Au2Rb2Cs2AsP (Pm) was studied in PET-MAD-S 1.6 (machine-learned potential), where its shear modulus (Hill average) equals 8.60 GPa, its Young's modulus (Hill average) equals 22.51 GPa, its highest zone-centre vibration of the computed cell equals 284.0 cm⁻¹, its energy of mixing from CsRbAuP and CsRbAuAs in the Ama2 structure equals -0.432 meV/atom, its Poisson's ratio (Hill average) equals 0.308 and its longitudinal speed of sound in a polycrystal equals 2.341 km/s. Within r2SCAN+rVV10, Sn3TeSe5 (R3) (+1.5% biaxial strain in the (0001) plane) is found to have a calculated band gap of 0.5 eV. the Co-Ni-Cu-Sn compound CoNi3Cu2Sn2 (Fmmm) (pressurized to 1.5 GPa) was studied in WC, where its volume equals 13 Å³ per atom. Mg2SiO4 (dimagnesium silicate) (Fd-3m) (ε_biax = +2% in the (110) plane) was studied in SevenNet-l3i5 (machine-learned potential), where its volume equals 10 Å³ per atom. Experiment gives unstrained Mg2SiO4 (Fd-3m) a volume of 9.36 Å³/atom (diffraction). Within HSE06, V4GePN2 (P-6m2) is found to have a formation energy of -0.9 eV per atom. BaZnO2 (barium zinc oxide) (P3_121) was studied in GGA-PBEsol, where its calculated band gap equals 2.4 eV. the Sc-Pt-Zn compound ScPt2Zn (I4/mmm) was studied in r²SCAN (remark: without LO-TO splitting), where its highest zone-center phonon equals 269 cm⁻¹. Ba3B2Ti3O12 (P-62m) was studied in GGA-PBEsol, where its mean electronic relative permittivity equals 5.058, its long-wavelength refractive index (mean over directions) equals 2.249 and its birefringence (extraordinary less ordinary index) equals 0.187. Within GGA-PBEsol, GaPO2S2 (P1) is found to have a hole mass (harmonic mean over directions) of 1.134 m_e, a shear modulus (Hill average) of 18.57 GPa, a Young's modulus (Hill average) of 45.00 GPa, a Poisson's ratio (Hill average) of 0.212 and a longitudinal speed of sound in a polycrystal of 4.194 km/s. Within r²SCAN, cadmium indium aluminum oxide (Cd2In3AlO8) (R-3m) is found to have a formation energy of -1.9 eV per atom. Within GGA-PBEsol, scandium bismuth oxide (ScBiO4) (C2/c) (using the YBiO4 cell parameters) (remark: without LO-TO splitting) is found to have a highest zone-center phonon of 561 cm⁻¹. titanium silicide (Ti3Si4) (I4/mmm) was studied in r2SCAN+rVV10+SOC, where its calculated band gap equals 0.0 eV. Within HSE06, the Pd-Co compound PdCo8 (I4/mmm) (+3% (001) biaxial strain, out-of-plane dimension fixed) (remark: doubtful: it relaxed to a cell whose proportions differ from the given one's by over 8%) is found to have a density of states within about 0.2 eV of the Fermi level of 0.272 states/eV per atom, a spin polarisation near the Fermi level of -29.45 %, a largest spin moment on one atom of 2.251 μB, an energy relative to the unstrained cell of 19.20 meV/atom and a mean in-plane stress, positive in tension of 7.746 GPa. vanadium gallium carbide (V2GaC) (P6_3/mmc) was studied in PET-OMat-S (machine-learned potential), where its lowest optical phonon at the zone centre (negative if imaginary) equals 101.0 cm⁻¹. mercury zinc sulfide (HgZn4S5) (I-4m2) was studied in SCAN+rVV10, where its hole mass (harmonic mean over directions) equals 0.389 m_e. Cu2SrSiS4 (I-42m) (ε_biax = +3.6% in the (001) plane) was studied in r2SCAN+D3(BJ)-ATM, where its lowest optical phonon at the zone centre (negative if imaginary) equals 31.36 cm⁻¹, its mean electronic relative permittivity equals 6.437 and its long-wavelength refractive index (mean over directions) equals 2.537. the Mg-Y-Sn compound MgYSn2 (I4/mmm) was studied in HISS, where its volume equals 24 Å³ per atom. Within mBEEF, Sr2PtH4 (I4/mmm) is found to have a formation energy of -0.6 eV per atom. Sr6SeTe3S2 (C2) was studied in LDA, where its calculated smallest direct gap equals 2.322 eV. Within LDA, Hf3BN2 (Immm) (-2.25% (001) biaxial strain, out-of-plane dimension fixed) is found to have a density of states within about 0.2 eV of the Fermi level of 0.245 states/eV per atom. Within LDA, B2 nickel monoaluminide is found to have a density of states within about 0.2 eV of the Fermi level of 0.397 states/eV per atom and a mean Fermi velocity of 7.234 10⁵ m/s. Within LDA, CdBeSSe (Pmm2) is found to have a hole mass (harmonic mean over directions) of 0.331 m_e, a shear modulus (Hill average) of 31.07 GPa, a Young's modulus (Hill average) of 81.96 GPa, a Poisson's ratio (Hill average) of 0.319 and a longitudinal speed of sound in a polycrystal of 4.891 km/s. Within HSE06, IrSrO6I (P312) is found to have a volume of 14 Å³ per atom. Ba2GaSi5In2 (Amm2) was studied in GGA-PBEsol, where its formation energy equals -0.2 eV per atom.